DFT results

DFT (LDA) run on AgCuCoSn [F-43m] finished: cell volume per atom = 14.2 A^3/atom
PET-OMAD-S+D3(BJ) (machine-learned potential) run on MoSeTe [P-3m1], biaxial ε∥ = -3.6%, (0001) plane finished: cell volume per atom = 19.7 A^3/atom
DFT-PBE run on CaIn [Pm-3m] finished: cell volume per atom = 29.0 A^3/atom
DFT-PBEsol run on In₅BP₆ [Cm] finished: cell volume per atom = 22.4 A^3/atom
PET-MAD-S 1.6 (machine-learned potential) run on PtNiGe2 [Pmc21], -2.4% biaxial strain in the (001) plane finished: cell volume per atom = 14.6 A^3/atom
DFT-PBEsol run on Ti₂NbVO₈ [Cm], biaxial ε∥ = -2%, (001) plane finished: cell volume per atom = 11.9 A^3/atom
AM05 run on Cu₂Cd₂N [P4/mmm] (remark: doubtful: it relaxed to a cell whose proportions differ from the given one's by over 8%) finished: cell volume per atom = 14.8 A^3/atom
PET-OMAD-S+D3(BJ) (machine-learned potential) run on Sb4S3Se3 [P2/m] finished: cell volume per atom = 24.0 A^3/atom
DFT-PBE run on W3CrO12 [R-3] finished: cell volume per atom = 12.9 A^3/atom
DFT (LDA) run on hcp zinc [P6₃/mmc], biaxial ε∥ = +2.25%, (11-20) plane finished: cell volume per atom = 14.1 A^3/atom [measured: unstrained Zn (P63/mmc): volume = 15.21 Å³/atom (diffraction)]
optB88-vdW run on MoPb₂ [P6₂22] finished: cell volume per atom = 22.6 A^3/atom
MACE-MPA-0+D3(BJ) (machine-learned potential) run on TiVO4 [P21/m], -3% uniaxial strain along [010] finished: cell volume per atom = 16.3 A^3/atom
PET-OMat-S (machine-learned potential) run on ordered Hf₀.₂₅Zr₀.₇₅O₂ [Amm2], biaxial ε∥ = -1.5%, (010) plane finished: cell volume per atom = 11.3 A^3/atom
DFT-PBE run on Cd5Hg3S7Se [R3m], +1.5% uniaxial strain along [0001] finished: cell volume per atom = 27.1 A^3/atom
PET-OMat-S+D3(BJ) (machine-learned potential) run on Sr₃SbCl₃ [Pm-3m] finished: cell volume per atom = 34.8 A^3/atom
DFT-PBE run on HfZrSe4 [P21/m], -1% uniaxial strain along [100] finished: cell volume per atom = 23.4 A^3/atom